Computed values

hexagonal PtSb3Ti3Zr2 [No. 193]
functional: r2SCAN+rVV10
magnetic moment: 0.0 μB/atom

monoclinic FeNbTe2 [No. 14]
functional: r2SCAN+rVV10
remark: the magnetic order is undecided
largest atomic moment: 2.52 μB
magnetisation: 0.24 T
size of the spin polarisation at Fermi level: 33 %
lead of parallel spins over the best other order: 1 meV per magnetic atom

LuAuO2 [R-3m]
functional: r2SCAN+rVV10
volume: 15 Å³/atom

GdOsGa3 [Pm-3m]
functional: r²SCAN
computed band gap: 0.0 eV

orthorhombic HfMgS3 [No. 70]
functional: r²SCAN
density: 4.77 g/cm³
cohesive energy: 5.08 eV/atom

tetragonal Li2MoS4 [No. 121]
functional: r2SCAN+rVV10
volume: 24 Å³/atom

orthorhombic MgO5Sr2Zr [No. 46]
functional: r²SCAN
formation energy: -3.3 eV/atom

NbN [R-3m]
functional: GGA-PBE
formation energy: -1.0 eV/atom
experiment: NbN (phase not stated): formation enthalpy -236.4 kJ/mol (298.15 K)

orthorhombic Co2ReSi2W [No. 36]
functional: r²SCAN
volume: 12 Å³/atom

monoclinic As2Sc2Se2Zr [No. 13]
functional: r2SCAN+rVV10
formation energy: -1.6 eV/atom

KFeF4 [Cmc21]
functional: GGA-PBE
magnetic moment: 0.0 μB/atom

orthorhombic B2LaLiO5 [No. 20]
functional: HSE
computed least direct gap: 7.08 eV

tetragonal Al2LaZn2 [No. 139]
functional: r²SCAN
density: 5.44 g/cm³
cohesive energy: 3.32 eV/atom
states at Fermi level: 0.30 per eV per atom

rhombohedral palladium(II) chloride [No. 148]
functional: GGA-PBE
volume: 30 Å³/atom
experiment: PdCl2 (Pnnm): volume 23.33 Å³/atom (diffraction)

tetragonal FeNi2Zn [No. 139]
functional: r²SCAN
density: 8.65 g/cm³
energy above competing phases: 13 meV/atom
cohesive energy: 4.03 eV/atom
states at Fermi level: 0.29 per eV per atom

cubic Cl6LiLuRb2 [No. 225]
functional: r2SCANh
computed least direct gap: 6.66 eV
density: 3.48 g/cm³
energy above competing phases: -14 meV/atom